DFT results

Calculations on a neutral O vacancy in SrCu7O12 in Im-3 (40-atom cell) with HSE06 hybrid DFT yield a density of electronic states g(E) within roughly 0.4 eV on either side of the Fermi level of 0.247 states/eV per atom. Calculations on La3Pd4 in R-3 with rev-vdW-DF2 yield a density of electronic states g(E) within roughly 0.4 eV on either side of the Fermi level of 0.613 states/eV per atom. Calculations on a (100)-cut slab of MgScZr (about 8 Å thick, with Li for the outermost Mg) with DFT-LDA yield a work function φ of 2.7 eV. Calculations on Bi substituting for Sn (site 1 of 2) in Au4Hf2ZrSn4 in Fmm2 (1 in 12) with HSE06 hybrid DFT (remark: doubtful: it includes the strain energy of another functional's geometry) yield an energy of substitution of 1.0 eV. With mBEEF, we obtain for neutral N_i in CaCo2SiGe in I4mm (25-atom cell, from the pure elements) (remark: doubtful: it includes the strain energy of another functional's geometry) a defect formation enthalpy ΔHf of -0.3 eV. Calculations on neutral O_i in Pb6S2SeTe3 in C2 (36-atom cell) with vdW-DF2 yield a calculated largest spacing between adjacent energy levels near the Fermi level of 0.786 eV and a calculated energy gap between occupied and unoccupied states of 0.000 eV. Calculations on Ru8Si3Ge9 in P1 with TPSSh (remark: doubtful: it includes the strain energy of another functional's geometry) yield an energy of mixing ΔE_mix (reference states: Ru2Ge3 and Ru2Si3, both in space group P-4c2) of 11.86 meV atom⁻¹. With r²SCAN+D3(BJ), we obtain for 1T-PtSe2 in P-3m1 a mean atomic volume of 21 A^3/atom. Measurements on it find a volume of 20.18 Å³/atom (diffraction). Calculations on ScTlGeCl6 in P312 with HSE06 hybrid DFT yield a calculated VBM–CBM gap of 4.3 eV. Calculations on RhCuAl2 in Fm-3m with DFT-LDA yield a density of electronic states g(E) within roughly 0.4 eV on either side of the Fermi level of 0.364 states/eV per atom. Calculations on neutral Va_Cu (10-fold site) in CaCuO2 in Cmmm (32-atom cell) with r2SCAN meta-GGA yield a density of electronic states g(E) within roughly 0.4 eV on either side of the Fermi level of 0.265 states/eV per atom. Calculations on neutral Va_La (site 2 of 3) in La7YCo3 in P3 (33-atom cell) with r2SCAN meta-GGA (remark: doubtful: this method may have relaxed the cell to another structure than the given one) yield a density of electronic states g(E) within roughly 0.4 eV on either side of the Fermi level of 1.000 states/eV per atom. Calculations on a two-dimensional (2D) nanosheet of MnPtSe4 in C2/m (2 layers) with DFT-LDA (remark: not the ground state) yield a maximum spin magnetic moment on a single atom of 2.927 μ_B. With DFT (PBEsol), we obtain for the (11-20) surface of YNi4GaAl2 in R-3m (10.0 Å film) a work function φ of 4.4 eV. Calculations on the (11-20) surface of YNi2CuGa4 in R-3m (4.1 Å film) with HSEsol yield a density of electronic states g(E) within roughly 0.2 eV on either side of the Fermi level of 0.458 states/eV per atom. With DFT (PBEsol), we obtain for Ge_Cu (site 2 of 2) in Cu3AsSe4 in I-42m (1 in 12) a density of electronic states g(E) within roughly 0.4 eV on either side of the Fermi level of 0.414 states/eV per atom.